Calculated properties

1. CuFeF6 in P-31c: r2SCAN+U heat of formation -2.15 eV/atom
2. tetragonal Cl6 Mn1 Ni1 Rb2 in P4/mmm: r2SCAN+U+rVV10 heat of formation -1.73 eV/atom
3. tetragonal Ba1 Be2 P2 in I4/mmm: HSE06 total magnetic moment per atom 0.00 μ_B/atom
4. CsNbTeO6 in Ima2: r2SCAN heat of formation -2.08 eV/atom
5. rhombohedral chromium triiodide: PBEsol+DMFT at 600 K, paramagnetic max. local √⟨m_z²⟩ (DMFT) 3.48 μ_B, DMFT long-time local moment along one axis in the paramagnetic state, maximum over sites 3.3 μ_B, calculated energy gap of the paramagnetic state from dynamical mean-field theory 1.4 eV [lab value: CrI3 (R-3): optical gap = 1.51 eV (film, 2 layers, 10 K, transmission absorption spectroscopy)]
6. hexagonal Na1 P1 Rb2 in P6_3/mmc: r2SCAN ε_elec from r2SCAN 5.87
7. orthorhombic Ni1 Ti2 in Cmmm: r2SCAN maximum magnetic moment on an individual atom 0.31 μ_B, saturation magnetisation μ_0M_s 0.00 T, magnitude of the spin polarization at the Fermi level 0.0 %, min(E_non-FM) − E_FM -4 meV per magnetic atom
8. cubic F6 Ga1 Li1 Rb2 in Fm-3m: r2SCAN total magnetic moment per atom 0.00 μ_B/atom
9. monoclinic Ag2 Cl8 Fe1 Li3 in C2/m: the learned potential PET-OMATPES, at its own relaxed structure and not DFT's MLIP-relaxed volume 20.56 Å^3/atom, ML-potential energy of formation for structures optimised with the same potential -1.336 eV/atom, machine-learned force field energy above the hull of competing phases at MLFF-optimised geometries 46 meV per atom
10. orthorhombic B2 Cr2 O5 in Cmmm: r2SCAN+U calculated bandgap energy 2.76 eV
11. orthorhombic Ba2 Cl3 Sb1 in Pnma: HSEsol calculated bandgap energy 1.47 eV
12. trigonal F12 Li2 Mn3 in P312: r2SCAN+U (remark: the magnetic order is undecided) total magnetic moment per atom 0.65 μ_B/atom
13. orthorhombic Cl2 Te1 Zr1 in Pnma: r2SCAN atomic volume 31.4 Å^3/atom
14. tetragonal Al4 Ir1 Si2 Sm1 in P4/mmm: PBE D_calc 5.81 g/cm³, electronic DOS g(E_F) 0.24 per eV per atom
15. cubic In1 Mo1 Ti2 in Fm-3m: r2SCAN atomic volume 17.1 Å^3/atom
16. orthorhombic Ce1 Lu1 O6 Pa1 in Imm2: r2SCAN+U K_0 207 GPa
17. orthorhombic In1 Y1 in Cmcm: r2SCAN D_calc 5.97 g/cm³, energy above the convex hull of competing phases -16 meV per atom, cohesive energy E_c 3.88 eV/atom, electronic DOS g(E_F) 0.62 per eV per atom
18. Cs3TeI in Pnma: PBE D_calc 3.43 g/cm³, energy above the convex hull of competing phases 35 meV per atom, cohesive energy E_c 2.39 eV/atom
19. tetragonal Eu1 K1 Na1 Nb1 O5 in P4/nmm: r2SCAN total magnetic moment per atom 0.00 μ_B/atom
20. orthorhombic Eu1 I3 K1 in Cmcm: PBE D_calc 4.25 g/cm³, energy above the convex hull of competing phases 6 meV per atom, cohesive energy E_c 2.93 eV/atom
21. tetragonal Al2 Ir1 Th6 in I4/m: PBE calculated bandgap energy 0.00 eV
22. tetragonal B2 Mo5 Pt1 in I4/mcm: PBE D_calc 10.84 g/cm³, energy above the convex hull of competing phases 85 meV per atom, cohesive energy E_c 6.45 eV/atom, electronic DOS g(E_F) 0.54 per eV per atom
23. monoclinic Fr2 S3 Si1 in C2/m: r2SCANh calculated bandgap energy 3.99 eV
24. monoclinic B1 Cs4 I3 Se2 in C2/m: the RPA on formation and cohesion (on PBEsol's orbitals) formation energy from exact exchange plus RPA correlation (EXX+RPA) -1.37 eV/atom, cohesive energy in the random-phase approximation 2.95 eV/atom